Calculated properties

## KZn₄B₃O₉ (P2/c)
PBE results
mean atomic volume: 13.3 A^3/atom
experiment: volume 12.70 Å³/atom (diffraction)

## Cr3Si-type trimolybdenum silicide
r2SCAN0 results
mean atomic volume: 14.2 A^3/atom
experiment: volume 14.61 Å³/atom (diffraction)